Calculated properties

| crystal | space group | method | bulk modulus [GPa] | lab value |
|---|---|---|---|---|
| Ir₃ThSi₂ | #191 | r2SCAN+rVV10 | 241 | - |
| Ba4Sc3O10 | I4/mmm | r2SCAN | 111 | - |
| Re₂C | #194 | r2SCAN | 426 | bulk modulus = 375 GPa (single crystal, single-crystal XRD under compression) |
| Ba2ScMoO6 | I4/mmm | r2SCAN+U | 158 | - |